{"formula": "Ga5P2AsSb2", "sg": "R3m, #160", "xc": "r²SCAN", "minimum optical phonon frequency ω_min at the Γ point (imaginary modes negative) [cm-1]": 38.53, "average κL at 300 K [W m⁻¹ K⁻¹]": 19.44, "in-plane (⊥ c) lattice thermal conductivity at 300 K [W m⁻¹ K⁻¹]": 22.49, "phonon thermal conductivity along the c-axis at 300 K [W m⁻¹ K⁻¹]": 13.35, "average κL at 300 K (isotopically pure) [W m⁻¹ K⁻¹]": 19.91}
{"formula": "cobalt aluminum silicide (Co2AlSi)", "sg": "P4/mmm, #123", "xc": "GGA-PBEsol", "DOS near EF (about ±0.4 eV) [states/eV per atom]": 0.469, "spin polarization P close to the Fermi level [%]": 11.93, "highest zone-center phonon frequency of the computed cell [cm-1]": 426.4, "largest on-site spin moment [μ_B]": 0.588, "mixing enthalpy with respect to Pm-3m CoSi and Pm-3m CoAl [meV per atom]": -54.33}
{"formula": "RbK2OCl", "sg": "P4/mbm, #127", "xc": "v2-sregTM", "effective mass of electrons [m_0]": 0.39}
{"formula": "strontium magnesium selenide (SrMgSe2)", "sg": "R3m, #160", "xc": "GGA-PBEsol", "θD^el [K]": 288.3}
{"formula": "calcium scandium selenide (CaSc2Se4)", "sg": "I422, #97", "xc": "HSE", "calculated minimum vertical band gap [eV]": 2.163}
{"formula": "SO3", "sg": "P2_1/c, #14", "observed": "volume = 13.78 Å³/atom (diffraction)", "xc": "SevenNet-l3i5+D3(BJ) (machine-learned potential)", "average volume per atom [A^3/atom]": 13.6}
{"formula": "Sr3BN3", "sg": "P4/mmm, #123", "case": "same cell size and shape as Ca3BN3", "xc": "r²SCAN0", "calculated minimum vertical band gap [eV]": 2.305}
{"formula": "hexagonal La2O3", "observed": "La2O3 (Ia-3): volume = 18.62 Å³/atom (diffraction)", "xc": "OFR2", "average volume per atom [A^3/atom]": 16.0}
{"formula": "strontium calcium gold arsenide (SrCaAuAs)", "sg": "F-43m, #216", "xc": "HSE", "calculated minimum vertical band gap [eV]": 0.783}
{"formula": "HfPSe", "sg": "Immm, #71", "xc": "HSE", "average volume per atom [A^3/atom]": 18.7}
{"formula": "barium cadmium hydride (Ba2CdH6)", "sg": "Fm-3m, #225", "case": "same cell size and shape as Ba2MgH6", "xc": "vdW-DF3-opt2", "calculated minimum vertical band gap [eV]": 1.701}
{"formula": "lead zirconium hafnium oxide (Pb3Zr2HfO9)", "sg": "P3m1, #156", "xc": "M06-SX", "calculated minimum vertical band gap [eV]": 4.466}
{"formula": "barium strontium indium oxide (BaSrIn4O8)", "sg": "Pm, #6", "xc": "HSE", "longitudinal wave speed cL in a polycrystal [km/s]": 5.201, "transverse wave speed cT in a polycrystalline solid [km/s]": 2.655, "θD^el [K]": 357.6}
{"formula": "HfPdCu", "sg": "I4mm", "xc": "r²SCAN", "average volume per atom [A^3/atom]": 15.9}
{"formula": "lanthanum yttrium oxide (LaYO3)", "sg": "P-3m1, #164", "case": "at 7.5 GPa", "xc": "r²SCAN", "average volume per atom [A^3/atom]": 14.2}
{"formula": "Sr2CuO2Br", "sg": "R-3m, #166", "observed": "a = 4.024, c = 28.511 Å (diffraction)", "xc": "r²SCAN", "mass per unit volume [g/cc]": 4.357, "⟨dNN⟩ [Å]": 2.248, "a-axis length [Å]": 4.043, "c-axis lattice parameter [Å]": 28.32, "avg. NN distance at the Br site (6 neighbors) [Å]": 3.269}
{"formula": "palladium platinum bromide (PdPtBr6)", "sg": "R-3, #148", "xc": "PET-MAD-S 1.6 (machine-learned potential)", "average volume per atom [A^3/atom]": 25.5}
{"formula": "lithium lutetium telluride (LiLuTe2)", "sg": "R-3m, #166", "xc": "LDA", "hole effective mass (harmonic mean over directions) [m_0]": 0.320}
{"formula": "SmYO2Br2", "sg": "Imma, #74", "case": "+1% (001) biaxial strain, out-of-plane dimension fixed", "xc": "HSE06+D3(BJ)", "net magnetization [μB per atom]": 0.83}
{"formula": "intermetallic Zr2In", "sg": "P6_3/mmc, #194", "xc": "GAM", "average volume per atom [A^3/atom]": 22.9}
{"formula": "LaNi4Zn", "sg": "Cmmm", "xc": "MACE-MPA-0 (machine-learned potential)", "VRH shear modulus G [GPa]": 49.31, "Young's modulus (Voigt–Reuss–Hill average) [GPa]": 129.6, "ν (Hill average)": 0.314, "longitudinal wave speed cL in a polycrystal [km/s]": 4.727, "transverse wave speed cT in a polycrystalline solid [km/s]": 2.460, "θD^el [K]": 333.0}
{"formula": "Sn2Ge2SSe3", "sg": "Pm, #6", "case": "+2% (001) biaxial strain", "xc": "HSE", "calculated minimum vertical band gap [eV]": 1.565}
{"formula": "AsP3O4F4", "sg": "P1, #1", "xc": "DD-PBE0+SOC", "calculated minimum vertical band gap [eV]": 7.166}
{"formula": "Cu2SnGeO6", "sg": "Pmm2, #25", "xc": "PBEsol+D3(BJ)", "remark": "not the ground state", "net magnetization [μB per atom]": 0.12}